Q: What does MACE-MPA-0 (machine-learned potential) give for ordered In$_{0.5}$Ga$_{0.5}$N (P3m1) (-1% uniaxial strain along [11-20]) (remark: without LO-TO splitting)?
A: The top zone-centre optical mode is 637 cm^-1.

Q: What does PET-OMat-S (machine-learned potential) give for Sc$_{3}$LaN (Pm-3m) (remark: without LO-TO splitting)?
A: The top zone-centre optical mode is 246 cm^-1.

Task: estimate the DFT (PBEsol) result for GaAlP2 (P-4m2) (+3% uniaxial strain along [100], other dimensions held) (remark: without LO-TO splitting).
Answer: top zone-centre optical mode 424 cm^-1

Q: What does DFT (PBE) give for InSb-I (remark: without LO-TO splitting)?
A: The top zone-centre optical mode is 162 cm^-1.
In experiments on it, the highest zone-centre phonon is 180 cm⁻¹ (zinc blende, Raman spectroscopy).

Q: What does rev-vdW-DF2 give for Hg2Cd (I4/mmm) (remark: without LO-TO splitting)?
A: The top zone-centre optical mode is 83 cm^-1.

Q: What does DFT-LDA give for In2TeSe (R3m) (remark: without LO-TO splitting)?
A: The top zone-centre optical mode is 212 cm^-1.

Q: What does PET-OMat-S (machine-learned potential) give for ordered Ga$_{0.5}$Al$_{0.5}$Sb (P-4m2) (+3% uniaxial strain along [110]) (remark: without LO-TO splitting)?
A: The top zone-centre optical mode is 310 cm^-1.

Q: What does DFT (PBE) give for a nanosheet of TiS$_{2}$ (remark: without LO-TO splitting)?
A: The top zone-centre optical mode is 375 cm^-1.

Task: estimate the DFT (PBEsol) result for ordered Cd$_{2}$PbSe$_{0.5}$S$_{2.5}$ (P3m1) (remark: without LO-TO splitting).
Answer: top zone-centre optical mode 293 cm^-1

Task: estimate the EAM (force field) result for CoCu$_{2}$Al (R-3m) (remark: without LO-TO splitting).
Answer: top zone-centre optical mode 284 cm^-1

Q: What does LAK give for cubic LaAlO$_{3}$ (Pm-3m) (+4.5% biaxial strain in the (111) plane) (remark: without LO-TO splitting)?
A: The top zone-centre optical mode is 589 cm^-1.

Q: What does PET-MAD-S 1.6 (machine-learned potential) give for ZrVSiGe (Pmm2) (remark: without LO-TO splitting)?
A: The top zone-centre optical mode is 364 cm^-1.

Q: What does DFT (PBEsol) give for a sheet of PbCl2 (remark: without LO-TO splitting)?
A: The top zone-centre optical mode is 186 cm^-1.

Q: What does DFT (PBEsol) give for Zr2GeSiS2 (P-4m2) (remark: without LO-TO splitting)?
A: The top zone-centre optical mode is 325 cm^-1.

Task: estimate the revPBE result for TiTaC$_{2}$ (P4/mmm) (remark: without LO-TO splitting).
Answer: top zone-centre optical mode 618 cm^-1

Task: estimate the DFT (PBEsol) result for RuCoAl$_{2}$ (P4/mmm) (remark: without LO-TO splitting).
Answer: top zone-centre optical mode 387 cm^-1

Task: estimate the DFT (PBEsol) result for a sheet of SnPtSe4 (remark: without LO-TO splitting).
Answer: top zone-centre optical mode 237 cm^-1

Task: estimate the DFT (PBEsol) result for cubic AlSb (remark: without LO-TO splitting).
Answer: top zone-centre optical mode 312 cm^-1
As measured, AlSb (F-43m) has a highest zone-centre phonon of 319 cm⁻¹ (infrared reststrahlen reflectivity).

Task: estimate the MACE-MPA-0 (machine-learned potential) result for In2GaN2As (Imm2) (remark: without LO-TO splitting).
Answer: top zone-centre optical mode 508 cm^-1

Task: estimate the DFT (PBE) result for a nanosheet of ZrSe$_{2}$ (remark: without LO-TO splitting).
Answer: top zone-centre optical mode 250 cm^-1

Task: estimate the PET-OMat-S+D3(BJ) (machine-learned potential) result for beta-GaSe (P6$_{3}$/mmc) (-0.8% biaxial strain in the (0001) plane) (remark: without LO-TO splitting).
Answer: top zone-centre optical mode 303 cm^-1
Measurements on unstrained GaSe (hexagonal layered (beta), P63/mmc) find a highest zone-centre phonon of 306.4 cm⁻¹ (single crystal, Raman scattering).

Task: estimate the PET-OMat-S (machine-learned potential) result for KNaH2 (P4/mmm) (+1.5% shear strain between [110] and [001]) (remark: without LO-TO splitting).
Answer: top zone-centre optical mode 797 cm^-1

Task: estimate the PBE+D3(BJ) result for GaB$_{3}$N$_{3}$As (Pmm2) (remark: without LO-TO splitting).
Answer: top zone-centre optical mode 1298 cm^-1

Q: What does DFT (PBEsol) give for La$_{3}$ScC (Pm-3m) (remark: without LO-TO splitting)?
A: The top zone-centre optical mode is 144 cm^-1.